formula; space group; system; functional; result; experiment
Pd; Fm-3m; -; DFT (PBEsol); "mean nearest-neighbour distance 2.743 Å; length of lattice vector a 3.880 Å; avg. NN distance at the Pd site (12 neighbors) 2.743 Å"; a = 3.891 Å
Pb5SSe2Te2; R3m; +2.4% biaxial strain in the (0001) plane, other dimensions held; DFT (PBEsol); "mean nearest-neighbour distance 3.113 Å; d_min(Se–first shell) 3.103 Å; distance from Se to its farthest first-shell neighbor 3.120 Å"; -